Calculated properties

crystal, space group, system, measured, functional, remark, result
BAlN2, Pca21, +1.5% biaxial strain in the (001) plane, -, TPSS, -, mh* (harmonic average over directions) 0.660 m₀; energy difference ΔE with respect to the unstrained lattice 6.244 meV atom⁻¹; mean in-plane stress σ∥ (positive = tensile) 8.401 GPa
Rb2CuTlF6, Fm-3m, -, -, PBEsol+DMFT, -, largest persistent d-electron local moment in the paramagnet 0.792 Bohr magnetons; largest unscreened (instantaneous) d-shell local moment 0.989 Bohr magnetons
SrAu4Bi4, #87, -, -, optB88-vdW, -, computed band-gap energy 0.00 eV
MnFePtNi, Pmmm, at 3 GPa, -, DFT (PBEsol), -, electronic DOS in a window of about ±0.4 eV centered on the Fermi energy 0.918 states/eV per atom; maximum spin magnetic moment on a single atom 3.047 Bohr magnetons
KScRu2O6, #123, at 6 GPa, -, AM05, -, electronic DOS in a window of about ±0.2 eV centered on the Fermi energy 0.568 states/eV per atom
GaBNSb, #35, -, -, r²SCAN+D3(BJ), -, volume per atom 17.9 A^3/atom
Y2Mn3CoSi4, #115, -, -, SevenNet-l3i5 (machine-learned potential), -, volume per atom 15.5 A^3/atom
La2AlGaO6, #148, -, -, SevenNet-0 (machine-learned potential), -, volume per atom 11.7 A^3/atom
HfTiAsB, P63mc, on the lattice of HfTiAsP, -, PET-MAD-S 1.6 (machine-learned potential), -, compression modulus 92 GPa
Li4HF3, #221, +1.5% uniaxial strain along [111], -, DFT (PBEsol), -, electron effective mass 1.24 m₀
Y8Pd, #189, -0.8% biaxial strain in the (0001) plane, -, DFT (PBEsol), -, volume per atom 28.4 A^3/atom
PbTiAs2O8, #12, +3% biaxial strain in the (010) plane, -, hybrid DFT (HSE06), -, lattice constant a 8.617 Å; b lattice parameter 5.387 Å; length of lattice vector c 7.725 Å; ρ 4.939 g/cm^3; mean nearest-neighbour distance 1.780 Å; shortest bond length from O to its first coordination sphere 1.662 Å
BiInO3, #33, +0.8% uniaxial strain along [010], -, DFT (r2SCAN), -, computed band-gap energy 3.43 eV
BaSrCl4, P4/mmm, -, -, DFT (r2SCAN), doubtful, electron effective mass 0.75 m₀
rutile MgF2, #136, +2% biaxial strain in the (110) plane, unstrained MgF2 (P42/mnm): volume = 10.73 Å³/atom (diffraction), DFT (PBEsol), -, volume per atom 11.3 A^3/atom
Li2SrPH, Cmcm, -, -, HSEsol, -, computed Eg (direct) 2.383 eV